Simulation summary

rutile magnesium difluoride | optB88-vdW | bulk modulus: 99 GPa; vs measured: bulk modulus = 101.9 GPa (298 K, ultrasonic pulse superposition)
zincblende gallium monophosphide | AM05 | bulk modulus: 82 GPa; vs measured: bulk modulus = 88.7 GPa (zincblende)
half-Heusler HfCoSb | rev-vdW-DF2 | bulk modulus: 148 GPa
ferrous aluminate spinel | LAK | bulk modulus: 205 GPa; vs measured: bulk modulus = 210.3 GPa (spinel, 298 K, adiabatic, ultrasonic pulse)
face-centered cubic gold | r²SCANh | bulk modulus: 155 GPa; vs measured: bulk modulus = 173 GPa (fcc)
orthorhombic CuFe2S3 | LDA (remark: it relaxed far from the starting structure) | bulk modulus: 113 GPa; vs measured: bulk modulus = 55.3 GPa (orthorhombic cubanite, single crystal, 300 K, single-crystal X-ray compression)
B1 sodium fluoride | revPBE+D3 | bulk modulus: 46 GPa; vs measured: bulk modulus = 46.5 GPa (rocksalt, 293 K)
spinel MnFe2O4 in Fd-3m | r²SCAN+U | bulk modulus: 172 GPa; vs measured: bulk modulus = 185 GPa (spinel)
fcc elemental lead | vdW-DF3-opt2 | bulk modulus: 44 GPa; vs measured: bulk modulus = 43 GPa (300 K)
orthorhombic Al2SiO4(OH)2 in Pnma | revTPSS | bulk modulus: 155 GPa
cubic Co3Al2Si3O12 in Ia-3d | HSE06 | bulk modulus: 181 GPa
delta′-LiAl3 in Pm-3m | r²SCAN+D4 | bulk modulus: 72 GPa
orthorhombic Y-124 in Cmmm | r²SCAN, Reuss's bound, as under hydrostatic pressure | bulk modulus: 111 GPa; vs measured: bulk modulus = 120 GPa (adiabatic)
B2 thallium monochloride | BLYP | bulk modulus: 18 GPa; vs measured: bulk modulus = 23.6 GPa
wurtzite indium mononitride in P6_3mc | r²SCANh | bulk modulus: 146 GPa; vs measured: bulk modulus = 139 GPa (wurtzite, X-ray)
GdPdBi in F-43m | B3LYP | bulk modulus: 74 GPa